DFT results

Formula  Symmetry  System  Method  Remark  Result  expt.
germanium(II) sulfide (GeS)  -  2D form  DFT-PBEsol  -  mean nearest-neighbor separation 2.352 Å; vertical height h between the lowest and highest atoms 2.376 Å; cell parameter a 3.829 Å; mean bond length between the Ge site and its 5 nearest neighbours 2.637 Å  -
Na2NiVO4  C2/m  -  SevenNet-0 (machine-learned potential)  without LO-TO splitting  highest Γ-point phonon frequency 576 cm⁻¹  -
Cs3ClBr2  P-6m2  -  PBEsol+D3(BJ)  -  ΔH_f -2.05 eV per atom  -
t-zirconium(IV) oxide  -  (001)-plane biaxial strain: -3%  rigid-ion Morse (force field)  doubtful  V/N 10.5 Å^3/atom  unstrained ZrO2 (P42/nmc): volume 11.13 Å³/atom (diffraction)
Al5B2N7  R3m  -  PET-OMat-S (machine-learned potential)  -  lowest ω_opt(Γ) (< 0 if imaginary) 101.8 cm⁻¹  -
filled skutterudite LaFe4As12  Im-3  -  DFT-PBE  -  maximum atom-resolved spin moment 0.148 μ_B  -
PtNiSi2  Pmn21  -1.6% biaxial strain in the (100) plane  DFT-PBE  -  electronic DOS in a window of about ±0.2 eV centered on the Fermi energy 0.274 states/eV per atom; strain energy E_s 4.195 meV/atom; mean biaxial stress (tension positive) -3.117 GPa  -
beryllium cadmium oxide (Be3CdO4)  I-42m  in the unit cell of Be3ZnO4  MACE-MPA-0 (machine-learned potential)  -  elastic stiffness constant C44 110.0 GPa; Poisson's ratio from the Hill-averaged bulk and shear moduli 0.346; polycrystalline P-wave velocity 8.287 km/s; polycrystalline shear wave velocity 4.025 km/s; Debye temperature from elastic constants 668.4 K  -
ruthenium niobium oxide (RuNbO4)  Cmmm  P = 10 GPa  DFT-PBE  -  V/N 11.0 Å^3/atom  -
ordered ZrW0.5Mo0.5N2  Cm  (001)-plane biaxial strain: +0.5%  PET-OMAD-S (machine-learned potential)  -  V/N 11.0 Å^3/atom  -
4H-carborundum  -  -  DFT-PBE  -  electron band mass 0.36 m_0  electron mass 0.36 m_e (4H, 300 K)
SnSiO3  R32  -  MACE-MPA-0 (machine-learned potential)  -  elastic stiffness constant C11 247.0 GPa; elastic stiffness constant C12 179.3 GPa; elastic stiffness constant C13 119.1 GPa; elastic stiffness constant C33 279.3 GPa; elastic stiffness constant C44 -4.13 GPa  -
Fe4Co2PtNi intermetallic  C2/m  -  PET-OMat-S (machine-learned potential)  -  V/N 12.0 Å^3/atom  -
Nb2W5 intermetallic  C2/m  (010)-plane biaxial strain: -1%  DFT-PBEsol  -  V/N 15.9 Å^3/atom  -
gallium mononitride (GaN)  -  -  GW (G0W0@LDA)  -  calculated smallest direct gap 3.246 eV  band gap 3.4 eV (wurtzite, optical)
molybdenum vanadium rhenium sulfide (Mo2VReS8)  Pmm2  -  DFT (LDA)  -  electronic DOS in a window of about ±0.4 eV centered on the Fermi energy 0.360 states/eV per atom  -